{"formula": "monoclinic NaI2", "sg": "C2/m, no. 12", "xc": "DFT (r2SCAN)", "remark": "without LO-TO splitting", "highest phonon wavenumber at q = 0 (without LO–TO splitting) [cm⁻¹]": 176}
{"formula": "orthorhombic W2Co3Al", "sg": "Cmmm, no. 65", "xc": "DFT (PBEsol)", "remark": "without LO-TO splitting", "highest phonon wavenumber at q = 0 (without LO–TO splitting) [cm⁻¹]": 436}
{"formula": "LiAlI4", "sg": "I-4", "xc": "DFT (PBEsol)", "remark": "without LO-TO splitting", "highest phonon wavenumber at q = 0 (without LO–TO splitting) [cm⁻¹]": 335}
{"formula": "Ca2N2F", "sg": "C2/c", "case": "-2% biaxial strain in the (001) plane", "xc": "DFT (r2SCAN)", "remark": "without LO-TO splitting", "highest phonon wavenumber at q = 0 (without LO–TO splitting) [cm⁻¹]": 1268}
{"formula": "monoclinic BaN2", "sg": "C2/c, no. 15", "xc": "DFT (PBEsol)", "remark": "without LO-TO splitting", "highest phonon wavenumber at q = 0 (without LO–TO splitting) [cm⁻¹]": 1602}
{"formula": "hexagonal ZnMoN2", "sg": "P6_3/mmc, no. 194", "xc": "PET-MAD-S 1.6+D3(BJ) (machine-learned potential)", "remark": "without LO-TO splitting", "highest phonon wavenumber at q = 0 (without LO–TO splitting) [cm⁻¹]": 753}
{"formula": "triclinic MgCdSn2P2As2", "sg": "P1, no. 1", "case": "-1.5% uniaxial strain along [100]", "xc": "PET-OMat-S (machine-learned potential)", "remark": "without LO-TO splitting", "highest phonon wavenumber at q = 0 (without LO–TO splitting) [cm⁻¹]": 342}
{"formula": "tetragonal La4Pd3O8", "sg": "I4/mmm, no. 139", "xc": "MACE-MPA-0 (machine-learned potential)", "remark": "without LO-TO splitting", "highest phonon wavenumber at q = 0 (without LO–TO splitting) [cm⁻¹]": 546}
{"formula": "ZrNiCuSi2", "sg": "I-4m2", "case": "+2.4% uniaxial strain along [100]", "xc": "DFT (PBEsol)", "remark": "without LO-TO splitting", "highest phonon wavenumber at q = 0 (without LO–TO splitting) [cm⁻¹]": 509}
{"formula": "Al2GeS", "sg": "I-42d", "case": "-1.5% biaxial strain in the (110) plane", "xc": "DFT (r2SCAN)", "remark": "without LO-TO splitting", "highest phonon wavenumber at q = 0 (without LO–TO splitting) [cm⁻¹]": 407}
{"formula": "orthorhombic ScNi4Ga", "sg": "Cmmm, no. 65", "xc": "SevenNet-0 (machine-learned potential)", "remark": "without LO-TO splitting", "highest phonon wavenumber at q = 0 (without LO–TO splitting) [cm⁻¹]": 366}
{"formula": "tetragonal La2ScInN4", "sg": "P4/mmm, no. 123", "xc": "DFT (PBEsol)", "remark": "without LO-TO splitting", "highest phonon wavenumber at q = 0 (without LO–TO splitting) [cm⁻¹]": 447}
{"formula": "PdNiTe4", "sg": "P2/m", "xc": "DFT (LDA)", "remark": "without LO-TO splitting", "highest phonon wavenumber at q = 0 (without LO–TO splitting) [cm⁻¹]": 227}
{"formula": "hexagonal TiNi6P4", "sg": "P-6m2, no. 187", "xc": "SevenNet-l3i5 (machine-learned potential)", "remark": "without LO-TO splitting", "highest phonon wavenumber at q = 0 (without LO–TO splitting) [cm⁻¹]": 443}
{"formula": "MgCu2SnSe4", "sg": "I-4", "xc": "DFT (PBEsol)", "remark": "without LO-TO splitting", "highest phonon wavenumber at q = 0 (without LO–TO splitting) [cm⁻¹]": 281}
{"formula": "Hg4CdS5", "sg": "R3m", "xc": "Stillinger-Weber (force field)", "remark": "without LO-TO splitting", "highest phonon wavenumber at q = 0 (without LO–TO splitting) [cm⁻¹]": 368}
{"formula": "Ca4AsPO", "sg": "I4mm", "xc": "DFT (r2SCAN)", "remark": "without LO-TO splitting", "highest phonon wavenumber at q = 0 (without LO–TO splitting) [cm⁻¹]": 445}
{"formula": "trigonal CoZn2", "sg": "P-3m1, no. 164", "xc": "PET-OMat-S (machine-learned potential)", "remark": "without LO-TO splitting", "highest phonon wavenumber at q = 0 (without LO–TO splitting) [cm⁻¹]": 243}
{"formula": "Mo3Ir", "sg": "Pm-3n", "case": "-1% uniaxial strain along [111]", "xc": "PET-OMat-S (machine-learned potential)", "remark": "without LO-TO splitting", "highest phonon wavenumber at q = 0 (without LO–TO splitting) [cm⁻¹]": 266}
{"formula": "cubic MgSc3C", "sg": "Pm-3m, no. 221", "xc": "vdW-DF-cx", "remark": "without LO-TO splitting", "highest phonon wavenumber at q = 0 (without LO–TO splitting) [cm⁻¹]": 365}
{"formula": "rhombohedral La2RhSe", "sg": "R-3m, no. 166", "xc": "MACE-MPA-0 (machine-learned potential)", "remark": "without LO-TO splitting", "highest phonon wavenumber at q = 0 (without LO–TO splitting) [cm⁻¹]": 128}
{"formula": "tetragonal Sb2Al3As5", "sg": "I-4m2, no. 119", "case": "at 3 GPa", "xc": "DFT (PBEsol)", "remark": "without LO-TO splitting", "highest phonon wavenumber at q = 0 (without LO–TO splitting) [cm⁻¹]": 391}
{"formula": "TaWGe2Si2", "sg": "C2/m", "xc": "PET-MAD-S 1.6 (machine-learned potential)", "remark": "without LO-TO splitting", "highest phonon wavenumber at q = 0 (without LO–TO splitting) [cm⁻¹]": 332}
{"formula": "chalcopyrite AgInSe2", "sg": "I-42d, no. 122", "case": "+1.5% biaxial strain in the (110) plane, other dimensions held", "xc": "DFT (PBEsol)", "remark": "without LO-TO splitting", "highest phonon wavenumber at q = 0 (without LO–TO splitting) [cm⁻¹]": 194, "measured": "unstrained AgInSe2 (I-42d): highest zone-centre phonon = 219 cm⁻¹ (single crystal, polarised far-infrared reflectivity at room temperature)"}